Computed values

Crystal; Symmetry; System; Method; Remark; Theoretical band gap [eV]; measured
Cs3Sb2Br9 (cesium antimony bromide); P-3m1, No. 164; -; HSEsol; -; 2.36; optical gap 2.31 eV (layered vacancy-ordered perovskite, powder, UV-vis reflectance)
cubic zinc selenide; -; on the r2SCAN structure; DD-RSH-CAM with spin-orbit coupling; -; 2.91; band gap 2.58 eV (sphalerite, at Γ)
NbBr5 (niobium pentabromide); P-1, No. 2; -; AM05; it relaxed far from the starting structure; 1.80; NbBr5 (phase not stated): band gap 2.0 eV
LiClO4 (lithium perchlorate); Pnma, No. 62; -; vdW-DF3-opt2; -; 5.81; -
chalcopyrite copper aluminum diselenide; -; on the r2SCAN structure; mTASK; -; 2.54; band gap 2.74 eV (single crystal, 77 K, photoreflectance A exciton)
α-manganese sulfide; Fm-3m, No. 225; -; HSEsol; -; 2.73; -
LuMnO3; P63cm; -; PBE+U; -; 1.08; band gap 1.1 eV (single crystal, onset of optical conductivity)
TiS3 (titanium trisulfide); P21/m, No. 11; on the r2SCAN+rVV10 structure; B3LYP; it relaxed far from the starting structure; 1.56; band gap 1.07 eV (optical absorption)